Simulation summary

Within vdW-DF3-opt2, Pb_{Bi} in Pd9CuBi2 (P4/mmm) (1 out of 4) (remark: doubtful: it includes the strain energy of another functional's geometry) is found to have a substitutional energy of 0.03 eV. Within DFT (r2SCAN), a (110) slab of CoPtNi2Al2 (P4mm) (thickness t = 6.0 Å) (remark: doubtful) is found to have a workfunction of 4.94 eV. V_{Sn}[0] in RuZnSn4 (I4/mcm) (pure-element reservoirs, 24-atom supercell) was studied in DFT (r2SCAN), where its defect formation enthalpy ΔHf equals 0.76 eV. Hf6Ta2Si2GeC (C2) was studied in HISS, where its electronic DOS in a window of about ±0.4 eV centered on the Fermi energy equals 0.296 states/eV per atom and its alloy formation enthalpy from the Aem2 parent compounds Hf3TaSiGe and Hf3TaSiC equals 53.88 meV/atom. Within r2SCAN+rVV10, Sr2Mg2GaSn (P2_1/m) is found to have an electronic DOS in a window of about ±0.4 eV centered on the Fermi energy of 0.418 states/eV per atom. V_{Nb}[0] in strontium pyroniobate (C2/m) (pure-element reservoirs, 33-atom supercell) was studied in DFT (PBEsol) (remark: doubtful: the cell isn't fully relaxed), where its defect formation enthalpy ΔHf equals 13.52 eV. F_{i}[0] in Cs3KAu2P2 (Pm) (pure-element reservoirs, 32-atom supercell) was studied in DFT (r2SCAN), where its defect formation enthalpy ΔHf equals -4.24 eV. Within v2-sregTM, a (001) slab of Rh2Zn (I4/mmm) (thickness t = 16.4 Å) is found to have a computed electronic band gap of 0.00 eV. Within hybrid DFT (HSE06), a (100) slab of Ba2Sc2Sb2P (I4/mmm) (thickness t = 4.9 Å) is found to have an electronic DOS in a window of about ±0.2 eV centered on the Fermi energy of 0.757 states/eV per atom. Within DFT (r2SCAN), Ag_{Au} in Y3AuZn2 (P-3m1) (1 out of 6) is found to have a lattice constant a of 5.053 Å, a c-axis length of 6.195 Å, an average of the 8 shortest interatomic distances from the doping site of 3.119 Å and a relative change in volume per atom of 0.234 %. Within HSE06+D3, a two-dimensional crystal of Zr2TiSn2Se10 (C2/m) (2L) is found to have a computed direct band gap of 1.144 eV. Within DFT (PBEsol), In_{Si} in BeAg2SiS4 (I-4) (1 out of 5) is found to have a substitutional energy of 1.40 eV. Within DFT (PBEsol), a (110) slab of VPdAu (I4mm) (thickness t = 3.9 Å) is found to have an average nearest-neighbor distance of 2.553 Å, a film thickness measured between the outermost atomic centers of 2.059 Å and a smallest interatomic separation of 2.492 Å. V_{H}[0] (site 4 of 4) in ZnN2H4Te (P2_1) (pure-element reservoirs, 32-atom supercell) was studied in DFT (r2SCAN), where its defect formation enthalpy ΔHf equals 1.70 eV. Within DFT (r2SCAN), calcium hexafluorotitanate (Fm-3m) is found to have an atomic volume of 17.6 Å³ per atom. Experiment gives CaTiF6 (R-3m) a volume of 16.99 Å³/atom (diffraction). Within DFT (LDA), CsMnAs (P4/nmm) (remark: doubtful: the cell's symmetry or starting geometry may have kept it from a lower structure) is found to have an electronic DOS in a window of about ±0.4 eV centered on the Fermi energy of 0.549 states/eV per atom.